Computed values

[r2SCAN+U] Mn3O4 in Pbam: net moment = 0.0 μB/atom; vs lab value: Mn3O4 (spinel): saturation moment per atom = 0.264 μB
[r2SCAN+rVV10] NiFeCl4 in Imma: net moment = 0.0 μB/atom
[r2SCAN meta-GGA] MnCo3B2 in Fmm2: volume = 9 Å³/atom
[HSE06 hybrid DFT] RbLi4AlO4 in C2221: calculated least direct gap = 6.41 eV
[r2SCAN meta-GGA] Fe2HfN3 in P-3m1: largest atomic moment = 3.08 μB, magnetisation = 0.00 T, size of the spin polarisation at Fermi level = 0.0 %, lead of parallel spins over the best other order = -211.5 meV per magnetic atom
[r2SCAN meta-GGA] Ge4P3H7 in R3: density = 2.55 g/cm³, energy above competing phases = 84 meV/atom, cohesive energy = 2.94 eV/atom
[vdW-DF-cx] Bi2O2Se in I4/mmm: volume = 18 Å³/atom; vs lab value: volume = 18.49 Å³/atom (diffraction)
[r2SCAN fit to orders, Monte Carlo] BaMn2P2 in I4/mmm, transition: Néel: Néel temperature by the fit to orders = 611 K; vs lab value: Néel temperature = 795 K (by magnetic susceptibility, on a single crystal)
[r2SCAN meta-GGA] ReOs in Pmma, spin-unpolarized: calculated band gap = 0.0 eV
[r2SCAN+D4] HgSi2H6 in P21/c: volume = 14 Å³/atom
[r2SCAN meta-GGA] Au2O in Pn-3m: density = 12.88 g/cm³, cohesive energy = 3.17 eV/atom
[r2SCAN+U] NaCuNiF6 in P312: volume = 12 Å³/atom